WMoCSi in P3m1, +2% (0001) biaxial strain by r²SCAN → average volume per atom 12.8 Å³/atom
Lu4NiCd in F-43m by SevenNet-0 (machine-learned potential) → average volume per atom 24.1 Å³/atom
Ga3AlN4 in Amm2, +1% [010] uniaxial strain by GFN1-xTB (tight binding) → average volume per atom 12.8 Å³/atom
TiSi in Cmmm, +0.5% [001] uniaxial strain by PBE → average volume per atom 14.6 Å³/atom
HgZn3S3Se in P3m1 by PET-OMat-S+D3(BJ) (machine-learned potential) → average volume per atom 21.8 Å³/atom
Mg2Zn3O5 in Imm2, +3% (010) biaxial strain by SevenNet-0 (machine-learned potential) → average volume per atom 12.8 Å³/atom
Mo3CrN4 in P2/m, +1% (001) biaxial strain by PET-OMat-S (machine-learned potential) → average volume per atom 9.8 Å³/atom
AlB2-type WB2 in P6/mmm by PBEsol → average volume per atom 8.7 Å³/atom [expt.: volume = 8.03 Å³/atom (diffraction)]
In2GaAlSb4 in Pm by PBE → average volume per atom 33.2 Å³/atom
WRuN in P4/nmm by PET-OMat-S (machine-learned potential) → average volume per atom 11.6 Å³/atom
In6N5P in P3m1 by r²SCAN → average volume per atom 17.1 Å³/atom
w-BN in P63mc, +1% [0001] uniaxial strain by PBE+D3(BJ) → average volume per atom 5.9 Å³/atom [expt.: unstrained BN (F-43m): volume = 5.91 Å³/atom (diffraction)]
NiCoZnSi in F-43m, at 6 GPa by PBE → average volume per atom 11.3 Å³/atom
Mg2Cu3O5 in R3m by MACE-MPA-0 (machine-learned potential) → average volume per atom 11.9 Å³/atom
Sn3Ge5 in P3m1 by PBE → average volume per atom 28.4 Å³/atom
CdZnTe2 in P3m1, at 3 GPa by bond-order (force field) → average volume per atom 28.8 Å³/atom
siderite (FeCO3) in R-3c by PET-OMat-S (machine-learned potential) → average volume per atom 10.2 Å³/atom [expt.: volume = 9.75 Å³/atom (diffraction)]
ZnTe, +0.75% (001) biaxial strain by MACE-MPA-0 (machine-learned potential) → average volume per atom 30.0 Å³/atom [expt.: unstrained ZnTe (F-43m): volume = 28.22 Å³/atom (diffraction)]
wurtzite CdSe in P63mc by PBE → average volume per atom 30.1 Å³/atom [expt.: volume = 28.05 Å³/atom (diffraction)]
Co5Cu in P-6m2, +3% (0001) biaxial strain by MEAM (force field) → average volume per atom 11.6 Å³/atom
HfO2 in Pca21 by MACE-MPA-0 (machine-learned potential) → average volume per atom 11.2 Å³/atom [expt.: HfO2 (P21/c): volume = 11.53 Å³/atom (diffraction)]
TiReSe4 in P-6m2, at 1 GPa by PBE+D3(BJ) → average volume per atom 19.9 Å³/atom
MgCd2S3 in P63mc, -1% biaxial strain in the (10-10) plane by LDA → average volume per atom 23.6 Å³/atom
AlBN2 in Cm, +3% [010] uniaxial strain by PBEsol → average volume per atom 8.8 Å³/atom
CsLuZr2O6 in Amm2, under 1.5 GPa pressure by PBEsol → average volume per atom 14.3 Å³/atom
AlB5N3P3 in P3m1 by LDA → average volume per atom 9.3 Å³/atom
hexagonal-diamond Ge by r²SCAN → average volume per atom 22.9 Å³/atom [expt.: Ge (Fd-3m): volume = 22.64 Å³/atom (298 K, diffraction)]
Hf2S in P63/mmc, -2.4% (0001) biaxial strain by SevenNet-l3i5 (machine-learned potential) → average volume per atom 19.0 Å³/atom
La2Ru6SiGe3 in P-6m2 by PET-MAD-S 1.6 (machine-learned potential) → average volume per atom 17.3 Å³/atom
Ba2HfZrAs4 in P4mm by MACE-MPA-0 (machine-learned potential) → average volume per atom 31.4 Å³/atom
Na3ScF2Cl4 in I4/mmm by r²SCAN → average volume per atom 29.8 Å³/atom
FePtCo6 in P4/mmm by EAM (force field) → average volume per atom 11.5 Å³/atom